Computed values

crystal	symmetry	case	theory	remark	result	experimental value
TiPtSi	F-43m	ε_biax = -0.8% in the (001) plane	GW (G₀W₀@PBEsol)	-	theoretical smallest direct gap 2.282 eV	-
PdNi3SiGe3	Pm	+1.2% uniaxial strain along [100]	DFT-LDA	-	longest distance from Ni to its first shell of neighbours 2.834 Å; mean transverse strain -0.420 %	-
D022 vanadium trialuminide	I4/mmm	ε_biax = +1.2% in the (001) plane	r²SCAN	-	lattice constant a 3.787 Å; lattice constant c 8.199 Å; density 3.725 g/cm³; mean distance to the nearest neighbour 2.678 Å; shortest distance from Al to its first shell of neighbours 2.678 Å; longest distance from Al to its first shell of neighbours 2.790 Å	unstrained VAl3 (I4/mmm): a = 3.777, c = 8.324 Å (powder X-ray diffraction)
cesium strontium fluoride	Pm-3m	-	HSE	-	theoretical band gap 8.46 eV	-
MnFePt6	P4/mmm	ε_biax = +1% in the (100) plane	CHGNet 0.3.0 (machine-learned potential)	-	volume 15.0 Å³/atom	-
WO3	Pm-3m	-1.5% uniaxial strain along [110], other dimensions held	r²SCAN	-	energy relative to the unstrained cell 4.687 meV/atom; uniaxial stress, positive in tension -6.732 GPa	-
LuYSc2O6	Imm2	-	GGA-PBEsol	without LO-TO splitting	top optical phonon 694 cm-1	-
Hf2TaNbC4	Imma	Imma configuration, 46% heteroatomic pairs	GGA-PBE	-	density 11.91 g/cm³; mean distance to the nearest neighbour 2.264 Å; lattice constant a 6.444 Å; lattice constant b 6.445 Å; lattice constant c 9.114 Å	-
PbSiO4	Pmn2_1	-	MACE-MPA-0 (machine-learned potential)	-	volume 11.1 Å³/atom	-
Ga3PNSb	P3m1	-	PET-OMAD-S (machine-learned potential)	-	bulk modulus 76 GPa	-
PdAu6AgIn2	P3m1	under 1 GPa	SevenNet-l3i5 (machine-learned potential)	-	volume 20.6 Å³/atom	-
WPt	P4/nmm	-	GGA-PBEsol	-	lowest optical phonon at the zone centre (negative if imaginary) 52.79 cm⁻¹	-
rutile zinc fluoride	P4_2/mnm	uniaxially strained by -3% along [001]	PBE+D3	-	energy relative to the unstrained cell 4.208 meV/atom; uniaxial stress, positive in tension -3.578 GPa	-
zinc manganite	I4_1/amd	-	GGA-PBE	-	volume 11.2 Å³/atom	volume = 10.80 Å³/atom (diffraction)
Bi5SbSe2Te7	P3m1	ε_biax = -0.5% in the (0001) plane	GFN1-xTB (tight binding)	-	energy relative to the unstrained cell 0.279 meV/atom; mean in-plane stress, positive in tension -0.308 GPa	-
PtNiGeSi	P2_1	uniaxially strained by -0.75% along [100]	GGA-PBE	-	density of states within about 0.2 eV of the Fermi level 0.420 states/eV per atom; energy relative to the unstrained cell 0.240 meV/atom; uniaxial stress, positive in tension -0.630 GPa	-
4H-silicon carbide	P6_3mc	ε_biax = +3% in the (0001) plane	GGA-PBEsol	-	lattice constant a 3.172 Å; lattice constant c 10.02 Å; density 3.050 g/cm³; mean distance to the nearest neighbour 1.899 Å; shortest distance from Si to its first shell of neighbours 1.895 Å; longest distance from Si to its first shell of neighbours 1.931 Å	unstrained SiC (4-layer polytype, P63mc): density = 3.21 g/cm³ (ceramic, sintered, mixed 4H/6H, powder with 0.6 wt% O); unstrained SiC (4H, P63mc): a = 3.08 Å (may contain about 1 at% Al, X-ray diffraction)
AgCuAl2	P2/m	-	GGA-PBE	-	volume 15.4 Å³/atom	-
rutile (titanium dioxide)	-	ε_biax = +0.5% in the (001) plane	PET-OMat-S (machine-learned potential)	-	energy relative to the unstrained cell 0.554 meV/atom; mean in-plane stress, positive in tension 1.652 GPa	-
Pb2HfTiO6	Pmm2	-	DFT-LDA	doubtful: it includes the strain energy of another functional's geometry	energy of formation -2.69 eV/atom	-
Cd2Zn2S3Se	R3m	uniaxially strained by +1.5% along [0001]	Stillinger-Weber (force field)	-	energy relative to the unstrained cell 1.590 meV/atom; uniaxial stress, positive in tension 1.461 GPa	-
hcp thulium	-	ε_biax = +3% in the (0001) plane	r²SCAN	-	net moment 1.68 μB/atom	unstrained Tm (P63/mmc): saturation moment per atom = 7.14 μB (extrapolated to 0 K)
wurtzite SiGe	P63mc	-	GGA-PBE	-	theoretical band gap 0.39 eV	Si0.5Ge0.5 (alloy, amorphous): optical gap = 1.43 eV (film, hydrogenated a-Si,Ge:H, about 50 at.% Ge, magnetron sputtered, Tauc plot)
rutile tin dioxide	P4_2/mnm	uniaxially strained by +2% along [100]	HSE06@PBE	-	theoretical smallest direct gap 2.683 eV	unstrained SnO2 (P42/mnm): band gap = 3.6 eV (300 K, optical)
NbSiP	P4/nmm	-	GGA-PBEsol	-	bulk modulus 183 GPa	-
zinc-blende aluminum arsenide	-	-	GGA-PBE	without LO-TO splitting	top optical phonon 346 cm-1	highest zone-centre phonon = 363 cm⁻¹ (zinc blende, Raman)
K2NiF4-type barium orthoplumbate	-	-	GGA-PBE	-	lattice constant a 4.392 Å; lattice constant c 13.42 Å; density 7.000 g/cm³; mean distance to the nearest neighbour 2.305 Å	a = 4.296, c = 13.229 Å (diffraction), density = 7.34 g/cm³ (tetragonal)
RbNa2FeF5	P4/mbm	-	r²SCAN	-	net moment 0.45 μB/atom	-
Rb2CsScF6	I4/m	+2.4% biaxial strain in the (110) plane, other dimensions held	GGA-PBEsol	doubtful	hole mass (harmonic mean over directions) 4.409 m_e	-
ordered MoS1.25Se0.75	Pm	-	GFN1-xTB (tight binding)	doubtful: it relaxed to a cell whose proportions differ from the given one's by over 8%	volume 18.7 Å³/atom	-
BaSrHf2O6	P4/mmm	-	DFT-LDA	-	mean electron mass 0.47 m_e	-
CdZn5S4Se2	P3m1	+1.6% strain along [1-100], no Poisson relaxation	GGA-PBE	-	hole mass (harmonic mean over directions) 0.339 m_e; energy relative to the unstrained cell 1.429 meV/atom; uniaxial stress, positive in tension 1.520 GPa	-